DFT results

Crystal & Space group & Case & Functional & Remark & Result & expt. \\
\hline
CsKInBi & R3m & - & AK13 & - & mean electron effective mass 0.68 m_e & - \\
Al$_{2}$In$_{2}$NAs$_{3}$ & #25 & [001] axis strained uniaxially by +1% & DFT (r2SCAN) & - & density of states within about 0.2 eV of the Fermi level 0.021 states/eV per atom; energy relative to the unstrained cell 0.370 meV/atom; uniaxial stress, positive in tension 0.621 GPa & - \\
TiS2Br2 & C2/m & on the lattice of ZrS2Br2 & CAM-B3LYP & - & calculated smallest direct gap 5.019 eV & - \\
NbTi$_{2}$Sb & #40 & - & PET-OMat-S (machine-learned potential) & - & lowest optical phonon at the zone centre (negative if imaginary) 94.27 cm⁻¹ & - \\
FeCaSrRaSe$_{6}$ & #216 & - & DFT (PBEsol) & without LO-TO splitting & highest zone-center phonon frequency 268 cm-1 & - \\
CoNi3Se2S2 & Cmm2 & - & DFT (PBEsol) & - & lattice constant a 7.133 Å; lattice constant b 7.346 Å; lattice constant c 5.107 Å; density 5.673 g/cm³; mean distance to the nearest neighbour 2.193 Å & - \\
Ag6Bi2SC4O16 & Fd-3 & - & MACE-MPA-0 (machine-learned potential) & without LO-TO splitting & highest zone-center phonon frequency 1351 cm-1 & - \\
Ca2YTe3 & P-3m1 & - & DFT (PBEsol) & without LO-TO splitting & highest zone-center phonon frequency 209 cm-1 & - \\
SnZr$_{2}$ & #140 & - & PET-OMat-S (machine-learned potential) & - & formation energy -0.44 eV/atom & - \\
CoMnGe & #189 & - & DFT (r2SCAN) & doubtful: it relaxed to a cell whose proportions differ from the given one's by over 8% & net magnetic moment 1.57 μB/atom & CoMnGe (Pnma): saturation moment per atom = 1.29 μB (polycrystal, 2 K, magnetometry to 7 T) \\
Pt$_{5}$W & #123 & with the lattice vectors of CrPt$_{5}$ & DFT (PBEsol) & doubtful: the average over energy may be far from the value at the Fermi level itself, and can even change the other way & density of states within about 0.2 eV of the Fermi level 1.114 states/eV per atom & - \\
SnCu$_{3}$ & #194 & (11$\bar{2}$0) biaxial strain, ε = -1.2% & DFT (PBEsol) & - & volume 13.8 Å³/atom & unstrained SnCu3 (Cmcm): volume = 14.29 Å³/atom (293 K, diffraction) \\
NbO & #221 & applied [001]–[110] shear of +4.5% & PET-MAD-S 1.6 (machine-learned potential) & - & energy relative to the unstrained cell 6.591 meV/atom; shear stress 3.803 GPa & - \\
BiAuOSe & #129 & - & hybrid DFT (HSE06) & - & calculated smallest direct gap 0.999 eV & - \\
zircon-type VGdO$_{4}$ & - & [001] axis strained uniaxially by -2.4% & HSEsol & - & largest spin moment on one atom 6.850 μB & - \\
Y4Sb3S & Pmm2 & - & hybrid DFT (HSE06) & doubtful: it includes the strain energy of another functional's geometry & formation energy -1.47 eV/atom & - \\
Pb$_{2}$TiMnLa & #119 & - & DFT (r2SCAN) & not the ground state; doubtful & density of states within about 0.2 eV of the Fermi level 0.794 states/eV per atom; spin polarisation near the Fermi level -13.72 %; shear modulus (Hill average) 16.77 GPa; Young's modulus (Hill average) 46.23 GPa; elastic constant C11 86.21 GPa; elastic constant C12 49.82 GPa & - \\
ZnLi$_{3}$Fe$_{8}$Ge$_{4}$ & #139 & - & MACE-MPA-0 (machine-learned potential) & - & elastic constant C11 65.84 GPa; elastic constant C12 95.35 GPa; elastic constant C13 47.21 GPa; elastic constant C33 105.0 GPa; elastic constant C44 67.78 GPa & - \\
monoclinic Te₂SeSO₈ & Cm & -2.4% strain along the [100] axis, no transverse cell relaxation & DFT (PBEsol) & doubtful & hole mass (harmonic mean over directions) 2.590 m_e & - \\
Ag2ZnSiS4 & Pc & at 6 GPa & DFT (LDA) & - & calculated smallest direct gap 1.856 eV & Ag2ZnSiS4 (Pc) at ambient pressure: optical gap = 3.28 eV (at an unstated temperature, by diffuse reflectance spectroscopy) \\
NbTa$_{2}$Ti$_{3}$Ge$_{4}$ & #38 & (001) biaxial strain, ε = +2% & PET-MAD-S 1.6 (machine-learned potential) & - & energy relative to the unstrained cell 10.48 meV/atom; mean in-plane stress, positive in tension 5.145 GPa & - \\
Al$_{2}$Ga$_{3}$P$_{4}$Sb & #160 & (11$\bar{2}$0) biaxial strain, ε = -2.25% & TASK & - & calculated smallest direct gap 0.501 eV & - \\
Al$_{4}$CoPt$_{2}$Ir & #65 & - & BLYP & - & density of states within about 0.2 eV of the Fermi level 0.297 states/eV per atom & - \\
Nb$_{5}$Te$_{2}$ & #139 & +2% biaxial (001) strain at constant perpendicular cell length & r2SCAN+D3(BJ) & - & mean distance to the nearest neighbour 2.897 Å; shortest distance from Te to its first shell of neighbours 2.879 Å; longest distance from Te to its first shell of neighbours 3.509 Å & - \\
FeYSrBaO$_{6}$ & #216 & - & MACE-MPA-0 (machine-learned potential) & - & shear modulus (Hill average) 51.69 GPa; Young's modulus (Hill average) 134.1 GPa; elastic constant C11 186.3 GPa; elastic constant C12 72.16 GPa; elastic constant C44 48.38 GPa; Poisson's ratio (Hill average) 0.297 & - \\
GeRuSi & #62 & - & PBEsol+DMFT & - & calculated band gap 0.00 eV & - \\
MnLiAs & #129 & (100) biaxial strain, ε = -1% & PET-OMat-S (machine-learned potential) & - & volume 15.5 Å³/atom & unstrained MnLiAs (P4/nmm): volume = 18.72 Å³/atom (diffraction) \\
CuBS$_{2}$ & #4 & [001] axis strained uniaxially by -0.75% & DFT (PBEsol) & - & hole mass (harmonic mean over directions) 1.316 m_e; energy relative to the unstrained cell 0.434 meV/atom; uniaxial stress, positive in tension -1.162 GPa & - \\
C5H5ClIN & P21/m & - & GW (G0W0@r2SCAN) & - & calculated band gap 4.65 eV & - \\
In2Al5As4Sb3 & R3m & +1.5% uniaxial strain along [0001], other dimensions held & hybrid DFT (HSE06) & - & calculated band gap 0.23 eV & - \\
AlGaS2Se & Cmc21 & +1.6% biaxial strain in the (010) plane, other dimensions held & HSE06+D3 & - & calculated band gap 3.21 eV & - \\
MnAuCsTe$_{2}$ & #67 & uud state & LDA+U & - & calculated band gap 1.15 eV & - \\